We ran PBE on InGaPSb [Pmm2] and found that its volume is 28.1 Å³/atom.

When Ni3Au3Sn2 [Amm2] is calculated with PBEsol, the volume is 15.9 Å³/atom.

When InGaAl2Se6 [R3] is calculated with PBE, the volume is 22.8 Å³/atom.

We ran PBE on Si2GeSn [P-4m2] (biaxial ε∥ = +2.4%, (001) plane) and found that its volume is 25.6 Å³/atom.

As measured, unstrained SiO2 (P3221) has a volume of 12.58 Å³/atom (298 K, diffraction). We ran PBEsol on SiO2 [Ima2] (+0.75% uniaxial strain along [100]) and found that its volume is 18.2 Å³/atom.

In experiments on unstrained SnO2 (P42/mnm), the volume is 11.92 Å³/atom (diffraction). When tetragonal rutile tin dioxide (biaxial ε∥ = -2.4%, (110) plane) is calculated with PET-MAD-S 1.6 (machine-learned potential), the volume is 11.6 Å³/atom.

When Pb2Si3 [C2/m] is calculated with PBEsol, the volume is 26.7 Å³/atom.

When In5As4Sb [I-4m2] is calculated with GFN1-xTB (tight binding), the volume is 29.4 Å³/atom.

We ran r2SCAN on Ge8S3Se2Te3 [C2/m] (at 6 GPa) and found that its volume is 20.9 Å³/atom.

When Hf2Zr2N3 [R3m] (biaxial ε∥ = +0.8%, (0001) plane) is calculated with PBE, the volume is 13.8 Å³/atom.

In experiments on CeRu2Si2 (I4/mmm), the volume is 17.15 Å³/atom (diffraction). We ran PET-OMat-S (machine-learned potential) on CeRu2Si2 [I4/mmm] and found that its volume is 17.1 Å³/atom.

We ran PBE on GeP2Te4 [I-4m2] (at a pressure of 4 GPa) and found that its volume is 25.4 Å³/atom.

When Mg2GeSiO6 [R3] is calculated with MACE-MPA-0 (machine-learned potential), the volume is 9.6 Å³/atom.

Experimentally, AlSb (F-43m) has a volume of 28.86 Å³/atom (diffraction). We ran PBEsol on aluminum antimonide [F-43m] and found that its volume is 29.3 Å³/atom.

When AgGa2 [P4/mmm] is calculated with PBE, the volume is 18.9 Å³/atom.

We ran r2SCAN on TiSi [Cmmm] (+1.6% biaxial strain in the (010) plane) and found that its volume is 14.5 Å³/atom.

In experiments on unstrained YAlO3 (P63/mmc), the volume is 12.34 Å³/atom (diffraction). When yttrium orthoaluminate [R32] (biaxial ε∥ = -1%, (0001) plane) is calculated with MACE-MPA-0 (machine-learned potential), the volume is 11.6 Å³/atom.

In experiments on Si (Ia-3), the volume is 18.26 Å³/atom (diffraction). We ran PBE on BC8 silicon and found that its volume is 18.5 Å³/atom.

We ran PBEsol on SnSiO4 [F-43m] and found that its volume is 22.4 Å³/atom.

When TaNbAs2 [Imm2] (biaxial ε∥ = +1%, (001) plane) is calculated with LDA, the volume is 16.9 Å³/atom.

When In2GaAlN4 [P3m1] (biaxial ε∥ = -0.8%, (0001) plane) is calculated with MACE-MPA-0 (machine-learned potential), the volume is 13.4 Å³/atom.

We ran PET-OMat-S+D3(BJ) (machine-learned potential) on GeSi5N8 [I-4] (biaxial ε∥ = +0.8%, (001) plane) and found that its volume is 10.0 Å³/atom.

When SrYCoO4 [Cmmm] (Amm2 chemical order, 67% hetero-pairs) is calculated with PBEsol, the volume is 11.7 Å³/atom.

In experiments on LiGaO2 (Pna21), the volume is 10.75 Å³/atom (diffraction). We ran PBE on lithium gallate [Pna2_1] and found that its volume is 11.1 Å³/atom.

We ran PBEsol on HfZr2MoO8 [Pmm2] and found that its volume is 10.6 Å³/atom.

We ran PBE+D3(BJ) on Bi2InSbTe6 [R3m] and found that its volume is 32.0 Å³/atom.

We ran PBEsol on Zn3InAlO6 [R3m] (at a pressure of 3 GPa) and found that its volume is 11.7 Å³/atom.

We ran r2SCAN on Cd2SnGeAs4 [Aem2] and found that its volume is 27.1 Å³/atom.

When Hf3Zr5N8 [P-6m2] (P-6m2 order with 38% unlike pairs) is calculated with MACE-MPA-0 (machine-learned potential), the volume is 12.0 Å³/atom.

We ran PBEsol+D3(BJ) on hexagonal perovskite cesium magnesium chloride (biaxial ε∥ = -0.5%, (0001) plane) and found that its volume is 25.6 Å³/atom.

When Si2Bi2O [I4/mmm] is calculated with PBE, the volume is 30.7 Å³/atom.

In experiments on unstrained BN (F-43m), the volume is 5.91 Å³/atom (diffraction). When BN [Fmm2] (-1.2% uniaxial strain along [100]) is calculated with rVV10, the volume is 9.0 Å³/atom.